beta-cadmium tellurite
functional: BLYP
V/N: 16.9 Å³/atom
experiment: volume = 14.95 Å³/atom (293 K, diffraction)

rock salt titanium carbide
functional: r²SCAN+rVV10
V/N: 10.1 Å³/atom
experiment: volume = 10.13 Å³/atom (diffraction)